| formula | space group | functional | result | measured |
|---|---|---|---|---|
| TlHgPuBr6 | P-31c | r2SCAN+U | magnetic moment on the plutonium atom 4.81 μ_B | - |
| Y2NiMnO6 | C2/m | r2SCAN+U | magnetic moment on the nickel atom 1.64 μ_B; magnetic moment on the manganese atom 2.71 μ_B | Y2NiMnO6 (P21/c): ordered moment = 1.77 μB (for Ni, 10 K, neutron powder diffraction), ordered moment = 3.12 μB (for Mn, 10 K, neutron powder diffraction) |
| GdScCCl2 | P3m1 | r2SCAN+rVV10 | magnetic moment on the gadolinium atom 6.93 μ_B; magnetic moment on the carbon atom -0.09 μ_B | - |
| CoPd2Pt | P4mm, No. 99 | r²SCAN | magnetic moment on the cobalt atom 2.27 μ_B; magnetic moment on the platinum atom 0.36 μ_B | - |